{"formula": "ZrTiSiGe (1 0 0) surface", "sg": "P2₁/m, #11", "case": "film thickness 9.7 Å", "xc": "PBEsol", "workfunction [eV]": 4.03}
{"formula": "Pb₃SSe₂ (1 0 0) surface", "sg": "Immm, #71", "case": "film thickness 6.4 Å", "xc": "PBEsol", "workfunction [eV]": 4.41}
{"formula": "Pb₂Si (0 1 0) surface", "sg": "Imm2, #44", "case": "film thickness 20.8 Å", "xc": "LDA", "remark": "doubtful: the cells may differ in a second way, such as a distortion that only some of them made, so their differences needn't come from the stated change", "workfunction [eV]": 4.02}
{"formula": "MoGeSi", "sg": "Fdd2", "case": "(010) surface, 8.8 Å film", "xc": "r²SCAN+rVV10", "workfunction [eV]": 4.39}
{"formula": "elemental chromium (Cr)", "case": "thin film exposing the (111) face, around 7 angstroms thick, outermost chromium swapped out for vanadium", "xc": "r2SCAN", "workfunction [eV]": 3.82}
{"formula": "ThPd (0 0 1) surface", "sg": "Pnma, #62", "case": "film thickness 5.8 Å", "xc": "r2SCAN", "workfunction [eV]": 2.92}
{"formula": "zinc tin antimonide (ZnSnSb₂)", "sg": "I4̄2d, #122", "case": "(1 1 0) facet, film thickness 6.6 Å", "xc": "PBE", "workfunction [eV]": 4.66}
{"formula": "half-Heusler MgCuBi (1 1 0) surface", "sg": "F4̄3m, #216", "case": "film thickness 9.0 Å", "xc": "PBEsol", "workfunction [eV]": 3.89}
{"formula": "AlSb", "sg": "F-43m", "case": "(110) surface, 6.5 Å film", "xc": "r2SCAN", "workfunction [eV]": 5.09, "measured": "work function = 4.86 eV ((110) face)"}
{"formula": "ScAu₂ (1 0 0) surface", "sg": "I4/mmm, #139", "case": "film thickness 5.3 Å", "xc": "PBE", "workfunction [eV]": 3.54}
{"formula": "PdPTe", "sg": "Cm", "case": "(010) surface, 3.6 Å film", "xc": "LDA", "workfunction [eV]": 4.95}
{"formula": "GeBi₂Se₂Te₂", "sg": "R3m, #160", "case": "free-standing 2D crystal, 2 ML", "xc": "rev-vdW-DF2", "remark": "doubtful", "workfunction [eV]": 5.31}
{"formula": "elemental lead (Pb)", "case": "thin film exposing the (0001) face, around 15 angstroms thick, outermost lead swapped out for germanium", "xc": "PBEsol", "workfunction [eV]": 4.39}
{"formula": "NbVCO (112̄0) surface", "sg": "R3m, #160", "case": "film thickness 6.1 Å", "xc": "PBEsol", "workfunction [eV]": 3.71}
{"formula": "CdI2-type cobalt(IV) oxide", "case": "free-standing 2D crystal, 3 ML", "xc": "vdW-DF-cx", "remark": "doubtful", "workfunction [eV]": 7.70}
{"formula": "HfTe2", "sg": "P-3m1", "case": "sheet, 1 layer", "xc": "rev-vdW-DF2", "remark": "doubtful", "workfunction [eV]": 4.86}
{"formula": "Ti₂Zn", "case": "thin film exposing the (001) face, around 11 angstroms thick, outermost titanium swapped out for zirconium", "xc": "LDA", "workfunction [eV]": 4.43}
{"formula": "titanium monosilicide (TiSi)", "sg": "Cmmm, #65", "case": "(0 1 0) facet, film thickness 12.4 Å", "xc": "PBE", "workfunction [eV]": 3.58}
{"formula": "PtGa (0 0 1) surface", "sg": "P2₁3, #198", "case": "film thickness 9.9 Å", "xc": "r2SCAN", "workfunction [eV]": 4.66}
{"formula": "Ni3Au2", "sg": "R-3m", "case": "(10-11) surface, 7.0 Å film", "xc": "PBEsol", "workfunction [eV]": 5.13}
{"formula": "orthorhombic nickel monogermanide (1 0 0) surface", "case": "film thickness 5.3 Å", "xc": "r2SCAN", "workfunction [eV]": 4.60}
{"formula": "MnCo₂ (0001) surface", "sg": "P3̄m1, #164", "case": "film thickness 17.9 Å", "xc": "LDA", "remark": "doubtful", "workfunction [eV]": 5.24}
{"formula": "germanium triphosphide (GeP₃)", "sg": "R3̄m, #166", "case": "(101̄1) facet, film thickness 10.3 Å", "xc": "PBE", "workfunction [eV]": 4.35}
{"formula": "SrCu₂Sb₂ (1 0 0) surface", "sg": "P4/nmm, #129", "case": "film thickness 6.8 Å", "xc": "r2SCAN", "workfunction [eV]": 4.16}